DFT results

Calculations on Pb2MgSnTe4 (P2/m) with r2SCAN yield a lowest optical phonon at the zone centre (negative if imaginary) of 29.76 cm⁻¹.

Calculations on Mg6SO3Se2 (P1) (+1% biaxial strain in the (100) plane) with r2SCAN (remark: without LO-TO splitting) yield a highest zone-center phonon frequency of 540 cm⁻¹.

With LDA, we obtain for WTi2Al (P42/mmc) (remark: doubtful: it includes the strain energy of another functional's geometry) a formation energy of -0.2 eV per atom.

With r2SCAN, we obtain for Ba2MnZn2Sb2O2 (I4/mmm) a formation energy of -1.4 eV per atom.

Calculations on CsCl-type CsH with SevenNet-l3i5+D3(BJ) (machine-learned potential) (remark: without LO-TO splitting) yield a highest zone-center phonon frequency of 423 cm⁻¹.

With r2SCAN, we obtain for AgCuAl (Cc) a theoretical band gap of 0.0 eV.

Calculations on CaRh3GaGe (P-6m2) with MS-PBEl (remark: doubtful) yield a density of states within about 0.2 eV of the Fermi level of 0.552 states/eV per atom.

With evGW0@PBEsol, we obtain for InGaZnO4 (R3m) (5 GPa) a theoretical smallest direct gap of 3.441 eV. When InGaZnO4 (R-3m) at ambient pressure is measured, the band gap is 3.27 eV (powder, optical gap).

Calculations on ordered Ga0.25Al0.75P0.25As0.75 (R3m) with vdW-DF-cx (remark: doubtful: it includes the strain energy of another functional's geometry) yield a formation energy of -0.5 eV per atom.

Calculations on Sr2RuRhSi2 (P-4m2) with PBEsol yield a formation energy of -0.7 eV per atom.

Calculations on CsLi2N (P1) with DD-RSH-CAM yield a theoretical smallest direct gap of 1.727 eV.

With PBEsol, we obtain for W5Ag (Cmmm) a volume of 16 Å³ per atom.

With LDA, we obtain for SrZnGeS4 (I-4) a volume of 22 Å³ per atom.

With HSE06, we obtain for Cu2CdSiS3Se (Cm) (remark: doubtful: it includes the strain energy of another functional's geometry) a formation energy of -0.6 eV per atom.

Calculations on Nb2AgC (P63/mmc) with r2SCAN yield a density of 8.356 g/cm³, a mean distance to the nearest neighbour of 2.374 Å, a lattice constant a of 3.123 Å, a lattice constant c of 14.38 Å and a mean distance from the Ag site to its 12 nearest neighbours of 3.061 Å.

Calculations on PtTeBr2 (P21/m) with rVV10 yield a formation energy of -0.5 eV per atom.

With PET-MAD-S 1.6 (machine-learned potential), we obtain for IrPdCuGa (F-43m) (-2% (001) biaxial strain) (remark: without LO-TO splitting) a highest zone-center phonon frequency of 228 cm⁻¹.

With PBEsol, we obtain for NaAlS2 (C2/c) a mean electron effective mass of 0.27 electron masses.

Calculations on Mn3Ge (Fm-3m) with vdW-DF-cx yield a net magnetic moment of 1.8 μB per atom. Measurements on Mn3Ge (D0_22, I4/mmm) find a saturation moment per atom of 0.23 μB (298 K, composition Mn3.4Ge).

Calculations on PbRuTeO6 (P312) (5 GPa) with LDA yield a largest spin moment on one atom of 1.027 μB.

Calculations on TiSn3Te7S (Pm) with rVV10 yield a mean distance from S to its 3 nearest neighbours of 2.600 Å and a mean distance from Te to its 3 nearest neighbours of 3.003 Å.

With PBEsol0, we obtain for Ga5N3As2 (R3m) (+1% (10-10) biaxial strain) a volume of 15 Å³ per atom.

With HSE06, we obtain for HfZrSi (Ima2) a theoretical band gap of 0.0 eV.

With PBEsol, we obtain for Li2ScGaTe4 (I-4) an elastic constant C33 of 35.94 GPa, an elastic constant C44 of 9.03 GPa, a Poisson's ratio (Hill average) of 0.381, a longitudinal speed of sound in a polycrystal of 2.910 km/s, a transverse speed of sound in a polycrystal of 1.276 km/s and an elastic Debye temperature of 136.3 K.